First-principles data

According to DFT (PBEsol), zinc-blende indium(III) antimonide (space group F-43m) has an atomic volume of 34.3 Å^3/atom. Experiment gives it a volume of 34.12 Å³/atom (diffraction).
At the DFT-LDA level, the MoAl12 (001) surface (space group Im-3) (11.4 Å thick) shows a work function φ of 4.16 eV.
At the PET-OMat-S (machine-learned potential) level, a neutral missing As atom in ordered In0.25Ga0.75P0.75As0.25 (space group P3m1) (32-atom cell, chemical potentials of the pure elements) shows an energy of formation of 2.92 eV.
At the r2SCAN meta-GGA level, the TaNbSe3 (010) surface (space group P2_1/m) (6.9 Å thick) shows a density of states within about 0.2 eV of the Fermi energy of 0.453 states/eV per atom.
According to DFT (PBEsol), the (010) surface of Cd4SeTe3 (space group Cm) (6.9 Å film) has an E_vac − E_CBM of 3.87 eV.
According to DFT (PBE), a Br substitutional on Se in PdTeSe (space group P3m1) (on 1 of 9 sublattice sites) has a density of states within about 0.4 eV of the Fermi energy of 0.451 states/eV per atom.
According to HSEsol, a (11-20)-oriented film of lithium gallium telluride (LiGaTe2) (around 11 Å in thickness, indices relative to the ordered structure's axes, outermost Te exchanged for S) has a computed Eg (direct) of 1.478 eV.
At the DFT (PBE) level, a Ge substitutional on Ga in InGaS3 (space group R32) (25% Ge doping) (remark: doubtful: the moment doesn't fit the electron count, so bands are partly filled on this k-mesh) shows a computed energy gap between occupied and unoccupied states of 0.000 eV.
According to DFT (PBE), a (0001) film of Ru (about 11 Å thick, with Ir for the outermost Ru) has a work function φ of 5.42 eV.
At the PBE+D3(BJ) level, Nb5S8 (space group C2/m) shows a computed Eg of 0.00 eV.
At the DFT (PBEsol) level, the NbVN2 (11-20) surface (space group P3m1) (6.1 Å thick) shows a γ_surf of 1.66 J m-2.
At the r2SCAN+rVV10 level, the ferroelectric lithium tantalate (11-20) surface (space group R3c) (5.2 Å thick) shows a VBM depth below vacuum of 6.59 eV.
According to DFT (PBE), a neutral missing Ge atom (next to 3 Co and 6 Ti) in Ti3Co3Ge2Si (space group P3) (27-atom cell, chemical potentials of the pure elements) (remark: doubtful: it includes the strain energy of another functional's geometry) has an energy of formation of 2.53 eV.
At the SevenNet-l3i5 (machine-learned potential) level, the Ge5Si (100) surface (space group I-4m2) (4.0 Å film with H-terminated surfaces) shows an E_surf with the bulk solid and H2 molecules as reference states of 0.346 J m-2.
At the DFT (PBE) level, a neutral missing Zn atom (site 1 of 3) in ordered Cd0.4Zn0.6S (space group Cm) (supercell size: 30 atoms) (remark: doubtful: the moment doesn't fit the electron count, so bands are partly filled on this k-mesh) shows a total spin moment ms of the cell of 1.556 μB and a largest local spin magnetic moment μ_spin of 0.225 μB.
At the DFT (PBEsol) level, Cs2SnBrClI4 (space group I4mm) shows an atomic volume of 40.2 Å^3/atom.
At the DFT (PBE) level, a (001) film of InCl (about 9 Å thick, with Ag for the outermost In) shows an E_vac − E_CBM of 3.88 eV.
At the DFT (PBEsol) level, Li3TlTeSe2 (space group P4/mmm) shows a density of states within about 0.4 eV of the Fermi energy of 0.288 states/eV per atom.
According to r2SCAN meta-GGA, a Ru substitutional on Ni (site 1 of 2) in CoNi3Si8 (space group Cmmm) (on 1 of 6 sublattice sites) has a density of states within about 0.4 eV of the Fermi energy of 0.191 states/eV per atom.
According to DFT (PBEsol), Zr6CN5 (space group Cmmm) has a density of states within about 0.4 eV of the Fermi energy of 0.288 states/eV per atom.
According to DFT (PBE), molybdic oxide (MoO3) (space group P4/nmm) has a bulk modulus B0 of 78 GPa.
According to DFT (PBE), the W2MoSi6 (110) surface (space group Fmmm) (7.9 Å thick) has a density of states within about 0.2 eV of the Fermi energy of 0.455 states/eV per atom.
At the PBE+rVV10L level, an I substitutional on Te in hafnium silicon telluride (HfSiTe) (space group P4/nmm) (on 1 of 8 sublattice sites) shows a density of states within about 0.4 eV of the Fermi energy of 0.247 states/eV per atom.
According to r2SCAN meta-GGA, ordered AlP0.25As0.25Sb0.5 (space group Cm) has an average electron effective mass of 0.16 m0.